DFT results

Pb2Ti3O8 (P-1), gallium on the lead site, on 1 of 4 sublattice sites by hybrid DFT (HSE06) → calculated widest gap near the Fermi level 1.934 eV, calculated gap between filled and empty levels 1.515 eV, net spin moment of the cell 1 μB, largest spin moment on one atom 0.651 μB
KNaGdTaO5 (P4/nmm) by DFT (r2SCAN) → calculated widest gap near the Fermi level 3.718 eV, calculated gap between filled and empty levels 3.718 eV
LiNbO3-type magnesium titanate (R3c), gold on the titanium site, on 1 of 8 sublattice sites by DFT (PBEsol) → calculated widest gap near the Fermi level 1.410 eV, calculated gap between filled and empty levels 0.000 eV [lab value: undoped MgTiO3 (geikielite, R-3): band gap = 3.7 eV]
Mo3Se4 (R-3), nitrogen on the selenium site (3-fold site), on 1 of 16 sublattice sites by TASK → calculated widest gap near the Fermi level 0.829 eV, calculated gap between filled and empty levels 0.000 eV [lab value: undoped Mo3Se4 (Chevrel phase, R-3): band gap = 0 eV (a metal, no gap)]
MgY2O4 (Imma), neutral Mg vacancy, 28-atom cell by DFT (r2SCAN) (remark: doubtful: the cell, or its vacuum, may be too small for this result) → calculated widest gap near the Fermi level 3.195 eV, calculated gap between filled and empty levels 0.734 eV
barium orthovanadate (Ba3V2O8) (R-3m), zirconium on the barium site (6-fold site), Zr doping level: 16.7% by GW (G₀W₀@r2SCAN) (remark: doubtful: the cells may differ in a second way, such as a distortion that only some of them made, so their differences needn't come from the stated change) → calculated widest gap near the Fermi level 2.868 eV, calculated gap between filled and empty levels 2.830 eV [lab value: undoped Ba3V2O8 (R-3m): band gap = 3.57 eV (powder, UV-vis diffuse reflectance)]
hafnium oxide (HfO2) (P42/nmc) by r2SCAN+rVV10 → calculated widest gap near the Fermi level 5.247 eV, calculated gap between filled and empty levels 5.247 eV [lab value: HfO2 (phase not stated): band gap = 5.8 eV]
In4S3Se3 (Cm), Br substituting for Se (site 2 of 3), 1 in 9 by v2-sregTM → calculated widest gap near the Fermi level 0.968 eV, calculated gap between filled and empty levels 0.000 eV
rinneite K3NaFeCl6, strontium on the potassium site, on 1 of 12 sublattice sites by sX-LDA (remark: doubtful: the cells may differ in a second way, such as a distortion that only some of them made, so their differences needn't come from the stated change) → calculated widest gap near the Fermi level 3.704 eV
Ga6P5As (P2) by hybrid DFT (HSE06) → calculated widest gap near the Fermi level 2.162 eV, calculated gap between filled and empty levels 2.162 eV
double perovskite Bi2MnNiO6 (P21/c), neutral manganese on the nickel site, supercell size: 40 atoms by HISS (remark: doubtful) → calculated widest gap near the Fermi level 0.855 eV
MgZn3S4 (P-43m) by r2SCAN+D3(BJ)+SOC → calculated widest gap near the Fermi level 2.922 eV, calculated gap between filled and empty levels 2.922 eV [lab value: Zn0.75Mg0.25S (alloy, P63mc): band gap = 3.95 eV (film, 300 K, optical transmission)]
NaInSb (P1), As substituting for Sb (8-fold site), 1 in 12 by hybrid DFT (HSE06) → calculated widest gap near the Fermi level 0.283 eV, calculated gap between filled and empty levels 0.283 eV
In2NP (Cm) by HISS → calculated widest gap near the Fermi level 0.234 eV, calculated gap between filled and empty levels 0.234 eV
LaScB2O6 (R-3) by DFT (PBEsol) → calculated widest gap near the Fermi level 4.690 eV, calculated gap between filled and empty levels 4.690 eV
silver phosphate (Ag3PO4) (P-1), arsenic on the phosphorus site, on 1 of 4 sublattice sites by B3LYP → calculated widest gap near the Fermi level 2.036 eV, calculated gap between filled and empty levels 2.036 eV